DFT results

1. InTaO4 (indium tantalate) in C2/m, no. 12: r2SCAN average volume per atom 14.2 Å³/atom [measured: InTaO4 (P2/c): volume 11.98 Å³/atom (diffraction)]
2. zincblende mercury telluride, biaxial ε_∥ = +1%, (110) plane: r2SCAN average volume per atom 35.9 Å³/atom [measured: unstrained HgTe (F-43m): volume 33.85 Å³/atom (diffraction)]
3. Co1 La2 Sn1 in R3m, no. 160, biaxial ε_∥ = +0.8%, (11-20) plane: LDA average volume per atom 24.6 Å³/atom
4. C3 Si2 Zr1 in Imm2, no. 44, biaxial ε_∥ = -1.2%, (100) plane: PBEsol average volume per atom 11.8 Å³/atom
5. VMn3Sn2C2 in P3m1: r2SCAN average volume per atom 13.5 Å³/atom
6. I8 Na1 Rb3 in Cm, no. 8: vdW-DF3-opt2 average volume per atom 46.8 Å³/atom
7. Hg1 Se1 Sn1 in Cmme, no. 67: PET-OMAD-S (machine-learned potential) average volume per atom 25.9 Å³/atom
8. Hf3Te2SH3Br3 in Cm: r²SCAN+D3(BJ) average volume per atom 20.1 Å³/atom
9. Al1 B3 N4 in P-43m, no. 215, 4 GPa: TM average volume per atom 6.9 Å³/atom
10. Pb1 S1 Se1 Sn1 in P2/m, no. 10, -1% uniaxial deformation along [100]: PET-OMat-S (machine-learned potential) average volume per atom 27.4 Å³/atom
11. Li1 N1 Sr2 Te1 in P4/mmm, no. 123: r²SCAN-L average volume per atom 23.6 Å³/atom
12. ScVO4 in P2/c, -2.4% uniaxial strain along [010]: PBEsol average volume per atom 9.9 Å³/atom [measured: unstrained ScVO4 (I41/amd): volume 11.72 Å³/atom (diffraction)]
13. SO3 (sulfur trioxide) in P21/c, no. 14, biaxial ε_∥ = +2.25%, (001) plane: HSE06+D3(BJ) average volume per atom 13.8 Å³/atom [measured: unstrained SO3 (P21/c): volume 13.78 Å³/atom (diffraction)]
14. Co3 Ni1 in Pm-3m, no. 221, 3 GPa: HISS average volume per atom 11.1 Å³/atom
15. Br1 Ca2 I5 K2 in P1, no. 1: PBEsol average volume per atom 42.1 Å³/atom
16. O6 Pb1 Ra1 Te1 in P312, no. 149: r2SCAN average volume per atom 17.3 Å³/atom